O1-nickel dioxide, under uniaxial strain of +1.6% in the [1-100] direction by rVV10 (remark: doubtful: it relaxed to a cell whose proportions differ from the given one's by over 8%) -> lowest optical phonon at the zone centre (negative if imaginary) 461.5 cm⁻¹
Y2Ni2Te in P-6m2, biaxially strained by -2% in the (0001) plane by SevenNet-0 (machine-learned potential) -> lowest optical phonon at the zone centre (negative if imaginary) 84.34 cm⁻¹
zinc-blende indium(III) phosphide in F-43m, biaxially strained by +1% in the (110) plane by CHGNet 0.3.0 (machine-learned potential) -> lowest optical phonon at the zone centre (negative if imaginary) 188.8 cm⁻¹
SrYNO in P4/mmm by LDA -> lowest optical phonon at the zone centre (negative if imaginary) -173.2 cm⁻¹
La3As2Sb in P-3m1 by HSEsol -> lowest optical phonon at the zone centre (negative if imaginary) 79.35 cm⁻¹
MgZrIrTl in F-43m by LDA -> lowest optical phonon at the zone centre (negative if imaginary) 121.9 cm⁻¹, birefringence (extraordinary less ordinary index) 0.000
AgGaCl3Br in P1, under uniaxial strain of +1% in the [100] direction by PET-OMAD-S (machine-learned potential) -> lowest optical phonon at the zone centre (negative if imaginary) 29.67 cm⁻¹
CdPb2Se3 in P-3m1 by PBEsol -> lowest optical phonon at the zone centre (negative if imaginary) 50.40 cm⁻¹
B2 ruthenium aluminide in Pm-3m, under uniaxial strain of -1.5% in the [111] direction by r2SCAN -> lowest optical phonon at the zone centre (negative if imaginary) 319.3 cm⁻¹, resistivity from phonons at 300 K (in the basal plane) 6.787 μΩ cm, resistivity from phonons at 300 K (along c) 6.551 μΩ cm, electron-phonon coupling constant λ 0.381, electrons' mean free path at 300 K 8.956 nm [expt.: unstrained RuAl (Pm-3m): resistivity 14.3 μΩ cm (polycrystal, 300 K, van der Pauw)]
Mo3Co in Pm-3n, keeping the Mo3Al lattice by PBEsol -> lowest optical phonon at the zone centre (negative if imaginary) 99.53 cm⁻¹
Be4Te3O in P-43m by r2SCAN -> lowest optical phonon at the zone centre (negative if imaginary) 105.3 cm⁻¹
Ba4SSe3 in Cmmm by r2SCAN -> lowest optical phonon at the zone centre (negative if imaginary) 56.45 cm⁻¹, mean electronic relative permittivity 4.664, long-wavelength refractive index (mean over directions) 2.160
In3RhGa2 in Immm by r2SCAN -> lowest optical phonon at the zone centre (negative if imaginary) 26.11 cm⁻¹
wurtzite gallium(III) nitride, [1-100], [11-20] shear strain component = +6.75% by HISS -> lowest optical phonon at the zone centre (negative if imaginary) 148.1 cm⁻¹
BaSbO3 in R-3 by SevenNet-l3i5 (machine-learned potential) -> lowest optical phonon at the zone centre (negative if imaginary) 22.37 cm⁻¹
Hg3ZnS3Se in P3m1 by MACE-MPA-0 (machine-learned potential) -> lowest optical phonon at the zone centre (negative if imaginary) 19.64 cm⁻¹